compound; symmetry; system; theory; remark; result; experiment
trigonal Se; -; under uniaxial strain of -0.75% in the [11-20] direction; r²SCAN+D3(BJ); -; conduction-band effective mass 0.22 m₀; -
rock-salt CrN; -; -; r²SCAN; not the ground state; "density of states within about 0.2 eV of the Fermi energy 0.529 states/eV per atom; mean Fermi velocity ⟨vF⟩ 2.574 10⁵ m/s; spin polarization P close to the Fermi level 80.20 %; largest atomic spin magnetic moment 2.370 Bohr magnetons"; ordered moment = 2.4 μB (for Cr, in the orthorhombic phase below the Néel point, by neutron diffraction)
orthorhombic PbSnSSe; Pmm2; [010], [100] shear strain component = +1.5%; GGA-PBE; without LO-TO splitting; highest optical phonon frequency at Γ 150 cm-1; -
HfWS2Se2; -; nanosheet; revPBE; -; density of states within about 0.2 eV of the Fermi energy 0.572 states/eV per atom; -
monoclinic Ga2AlBN4; Pm; -; SCAN; -; conduction-band effective mass 0.35 m₀; -
trigonal B2NP; P3m1; under uniaxial strain of +1% in the [0001] direction; WC; -; calculated band-gap energy 0.24 eV; -
tetragonal Sc2AlGaN4; P4/mmm; -; HSE; -; calculated band-gap energy 1.28 eV; -
orthorhombic ordered Si0.5Ge0.5C7; Imm2; -; GGA-PBE; -; mean atomic volume 7.1 Å3/atom; -
HfZrO4; P-4m2; -1.5% biaxial strain in the (100) plane; GGA-PBEsol; -; mean atomic volume 10.8 Å3/atom; -
rhombohedral ordered CdS0.2Te0.8; R3m; under uniaxial strain of +1.6% in the [11-20] direction; Stillinger-Weber (force field); -; mean atomic volume 32.2 Å3/atom; -
Zr2TiNiSi4; Pm; -1.5% biaxial strain in the (100) plane; MACE-MPA-0 (machine-learned potential); -; "energy relative to the unstrained structure 4.282 meV atom⁻¹; ⟨σ∥⟩ (tension positive) -3.318 GPa"; -
zincite (ZnO); -; (0001) in-plane biaxial strain of -1.5%; WC; -; calculated band-gap energy 0.87 eV; unstrained ZnO (P63mc): band gap = 3.25 eV
MgZnO2; P3m1; at 10 GPa; GGA-PBE; -; mean atomic volume 11.4 Å3/atom; -
B2 FeRh; Pm-3m; -3% biaxial strain in the (001) plane; r²SCAN; -; mean atomic volume 13.1 Å3/atom; unstrained FeRh (Pm-3m): volume = 13.41 Å³/atom (diffraction)
hexagonal HfMoN2; P-6m2; -; PET-MAD-S 1.6 (machine-learned potential); -; mean atomic volume 10.6 Å3/atom; -
orthorhombic NbW3Si8; Cmmm; -; r²SCAN; doubtful: it includes the strain energy of another functional's geometry; formation energy per atom -0.33 eV per atom; -
MgAl2S4; -; nanosheet; GGA-PBE; -; calculated band-gap energy 2.14 eV; -
rhombohedral AlBAsSb; R3m; (0001) in-plane biaxial strain of +1.5%; PW91; -; calculated band-gap energy 0.00 eV; -
CoAg; R-3m; +0.75% uniaxial strain along [0001]; EAM (force field); -; "energy relative to the unstrained structure 0.494 meV atom⁻¹; σ_uniaxial (tensile > 0) 1.475 GPa"; -
rhombohedral HfZrCN; R3m; -; GGA-PBE; -; "density of states within about 0.2 eV of the Fermi energy 0.240 states/eV per atom; mean Fermi velocity ⟨vF⟩ 8.559 10⁵ m/s"; -
tetragonal Sr4Bi2O; I4/mmm; -; GGA-PBE; -; bulk elastic modulus 38 GPa; -
γ-GaSe; R3m; -; GW (G0W0@PBEsol); -; calculated smallest direct gap 1.906 eV; band gap = 2.0 eV
ordered W0.5Mo0.5Se2; -; nanosheet, isotropic in-plane strain of +1%; SCAN; -; calculated band-gap energy 1.44 eV; -
3C-SiC; -; under uniaxial strain of -2.4% in the [001] direction; GFN1-xTB (tight binding); without LO-TO splitting; highest optical phonon frequency at Γ 698 cm-1; unstrained SiC (3C (zinc blende), F-43m): highest zone-centre phonon = 797.5 cm⁻¹ (292 K, FTIR reflectance)
monoclinic SnGeSiS6; Cc; (001) in-plane biaxial strain of -3%; PET-OMat-S (machine-learned potential); -; mean atomic volume 24.9 Å3/atom; -
rhombohedral Bi; R-3m; -; GGA-PBE; -; "unit-cell parameter a 4.585 angstrom; lattice parameter c 12.14 angstrom; crystallographic density Dx 9.419 g cm⁻³; average nearest-neighbor distance 3.108 angstrom; d_min(Bi–any atom) 3.108 angstrom"; a = 4.546, c = 11.862 Å (rhombohedral, 298 K, hexagonal axes), density = 9.8 g/cm³ (rhombohedral, 298 K)
rock-salt YN; Fm-3m; -1.5% uniaxial strain along [110]; GGA-PBE; -; "energy relative to the unstrained structure 3.337 meV atom⁻¹; σ_uniaxial (tensile > 0) -4.589 GPa"; -
rhombohedral ordered RuGe0.25Si0.75; R3; under uniaxial strain of +1.2% in the [0001] direction; GGA-PBEsol; -; calculated band-gap energy 0.17 eV; -
rock-salt NaBr; Fm-3m; (001) in-plane biaxial strain of -2.4%; LAK; -; conduction-band effective mass 0.33 m₀; -
dolomite-type MgB2SnO6; -; -; r²SCAN; -; formation energy per atom -2.55 eV per atom; -
AlB3As4; P-43m; -1.5% biaxial strain in the (001) plane; DFT-LDA; doubtful: it includes the strain energy of another functional's geometry; energy relative to the unstrained structure 4.181 meV atom⁻¹; -
orthorhombic Mg2H2GeO5; Imm2; [010], [001] shear strain component = +3%; GGA-PBEsol; -; "average nearest-neighbor distance 1.523 angstrom; smallest first-neighbour distance of germanium 1.742 angstrom; maximum first-shell Ge–neighbour separation r_max 1.789 angstrom"; -